Within PET-OMAD-S (machine-learned potential), Cd6Zn4S6TeSe3 (space group No. 1) is found to have an energy of formation of -0.6 eV per atom. Within PET-OMat-S (machine-learned potential), WSiC2 (space group No. 156) is found to have an energy of formation of 0.3 eV per atom. Within PBEsol, Sc2AlN3 (scandium aluminum nitride) (space group No. 12) is found to have an energy of formation of -1.7 eV per atom. Within PET-OMAD-S (machine-learned potential), Zr2Hf2C3N (space group No. 139) is found to have an energy of formation of -1.3 eV per atom. Within PET-OMat-S (machine-learned potential), TiNbSi4 (titanium niobium silicide) (space group No. 22) is found to have an energy of formation of -0.6 eV per atom. Within SevenNet-l3i5 (machine-learned potential), a free-standing 2D crystal of Sb3GaSe4Te2 (space group No. 8) (number of layers: 1) (remark: doubtful: it includes the strain energy of another functional's geometry) is found to have an energy of formation of -0.2 eV per atom. TiRuO4 (titanium ruthenium oxide) (space group No. 109) was studied in PBEsol, where its energy of formation equals -2.1 eV per atom. β-TaNO was studied in LDA, where its energy of formation equals -2.3 eV per atom. Experiment gives TiAl (P4/mmm) a formation enthalpy of -80.2 kJ/mol. titanium monoaluminide (space group No. 187) was studied in PBEsol, where its energy of formation equals -0.3 eV per atom. A sheet of LiBiCl2Br2 (space group Cmmm) (1 layer) was studied in PBEsol+D3(BJ), where its energy of formation equals -1.2 eV per atom. HgMgZn4S4Se2 (space group No. 8) was studied in r2SCAN, where its energy of formation equals -0.9 eV per atom. Ge6S3Se2Te (space group No. 156) was studied in PBEsol, where its energy of formation equals -0.2 eV per atom. In experiments on SnSe2 (P-3m1), the formation enthalpy is -125 kJ/mol (298 K). CdI2-type stannic selenide was studied in MACE-MPA-0+D3(BJ) (machine-learned potential), where its energy of formation equals -0.4 eV per atom. Th4AsP3Te4 (space group No. 121) was studied in PBEsol, where its energy of formation equals -1.2 eV per atom. Within PBEsol, NiFe (space group P-6m2) is found to have an energy of formation of 0.0 eV per atom. Within LDA, Tl3NS3 (space group No. 160) is found to have an energy of formation of -0.1 eV per atom.